Simulation summary

V (vanadium) [P6/mmm] by HSEsol => computed bandgap 0.00 eV [observed: V (Im-3m): band gap 0 eV (a metal, no gap)]
RbLi2Bi [R3m] by PET-OMat-S (machine-learned potential) => single-crystal elastic constant C44 0.63 GPa, VRH Poisson's ratio 0.316
InSb2O4Br [P4/mmm] by M11 => strong-absorption edge at α = 10 × 10⁴ cm⁻¹ 7.815 eV, reflectivity at 589 nm 10.50 %, RI at 589 nm 1.958, k (589 nm) 0.000, RI at 193 nm 2.266, k (193 nm) 0.000
Hf2ZrS4Te2 [P3m1], at 2 GPa by r2SCAN meta-GGA => mean density of states in a window of roughly ±0.2 eV centred on EF 0.196 states/eV per atom
KBa2TaO5 [Immm] by DFT (PBEsol) => Debye temperature from elastic constants 283.7 K
Rh3NiAl2 [P4/mmm] by DFT (PBEsol) => mean atomic volume 12.8 Å³/atom
kesterite Cu2ZnGeS4 [I-4], +1% biaxial strain in the (100) plane by HSE06 hybrid DFT (remark: without LO-TO splitting) => highest Γ-point phonon frequency 379 cm-1
Pb2CdO2I2 [C2/m] by optPBE-vdW => mean atomic volume 27.1 Å³/atom
Mg2LaAs2 [P-3m1] by SevenNet-l3i5 (machine-learned potential) (remark: without LO-TO splitting) => highest Γ-point phonon frequency 230 cm-1
Zr3In [P63/mmc], on the lattice of Ti3In by AM05 => mean density of states in a window of roughly ±0.2 eV centred on EF 0.772 states/eV per atom
Ga2Al2As2PSb [P2] by TPSSh => computed smallest direct gap 1.041 eV
Be3Cd3Se2Te4 [P3m1] by DFT (PBEsol) => Debye temperature from elastic constants 203.0 K
SnHf2SiO8 [Immm] by HSE06 hybrid DFT => E_form -2.80 eV atom⁻¹
RbCdIrI3BrCl2 [P1] by HSE06 hybrid DFT => E_form -0.97 eV atom⁻¹
rhombohedral aluminum carbide [R-3m], under uniaxial strain of -3% in the [1-100] direction by DFT (PBEsol) => mean atomic volume 11.3 Å³/atom [observed: unstrained Al4C3 (R-3m): volume 11.42 Å³/atom (diffraction)]
Cd2Mg3ZnO6 [P1] by r2SCAN meta-GGA => computed smallest direct gap 1.726 eV
Mg2BeHgZn2Te4S2 [P1] by DFT (PBEsol) => speed of sound (longitudinal, polycrystalline) 3.920 km/s, vt (polycrystal) 2.015 km/s, Debye temperature from elastic constants 226.8 K
Li2In2STe3 [C2] by DFT (PBEsol) => mean atomic volume 29.5 Å³/atom
Nb3CrC4 [Pm-3m] by DFT-LDA => lowest optical phonon frequency at Γ (imaginary shown as negative) 175.9 cm-1
Mn2N (dimanganese nitride) [P63/mmc] by DFT (PBEsol) => mean atomic volume 8.5 Å³/atom
Ti4ZrN4 [I4/m], (001) in-plane biaxial strain of -3% by r2SCAN meta-GGA => strain perpendicular to the (001) plane 2.457 %
TiZrMo2Si2 [I4mm] by HSE06 hybrid DFT => computed bandgap 0.00 eV
Pd2AgZn [Fm-3m], at 16 gigapascals by PET-OMAD-S (machine-learned potential) (remark: without LO-TO splitting) => highest Γ-point phonon frequency 243 cm-1
AuPt2Sn [P4/mmm] by optB88-vdW => mean atomic volume 17.7 Å³/atom
wurtzite ZnO [P63mc] by PBEsol+U => computed smallest direct gap 1.943 eV [observed: band gap 3.37 eV (powder, 10 K, photoluminescence)]
Co2N (dicobalt nitride) [Pnnm] by PET-OMAD-S (machine-learned potential) => mean atomic volume 8.8 Å³/atom [observed: volume 9.52 Å³/atom (diffraction)]
Hg7SeTe6 [R3m] by rVV10 (remark: doubtful: it includes the strain energy of another functional's geometry) => E_form -0.04 eV atom⁻¹
BaSrCaMoO6 [F-43m] by DFT (PBEsol) (remark: without LO-TO splitting) => highest Γ-point phonon frequency 825 cm-1
MnNb2Rh3 [P4/mmm] by SevenNet-l3i5 (machine-learned potential) (remark: not the ground state; doubtful: it relaxed to a cell whose proportions differ from the given one's by over 8%; without LO-TO splitting) => highest Γ-point phonon frequency 248 cm-1
BaZnS2 [R-3m] by evGW0@r2SCAN => computed smallest direct gap 5.319 eV
CaTi2Ir2 [I4/mmm] by DFT (PBEsol) => lowest optical phonon frequency at Γ (imaginary shown as negative) 109.5 cm-1, ρab (phonon-limited, 300 K) 37.60 uOhm cm, e-ph resistivity at room temperature (I ∥ c) 30.71 uOhm cm, λ 0.320, electron mean free path (EMFP) at room temperature 5.213 nm
Ca2H2BrI [P4mm] by PBEsol+D3(BJ) (remark: doubtful: it relaxed to a cell whose proportions differ from the given one's by over 8%) => electron effective mass 0.49 m₀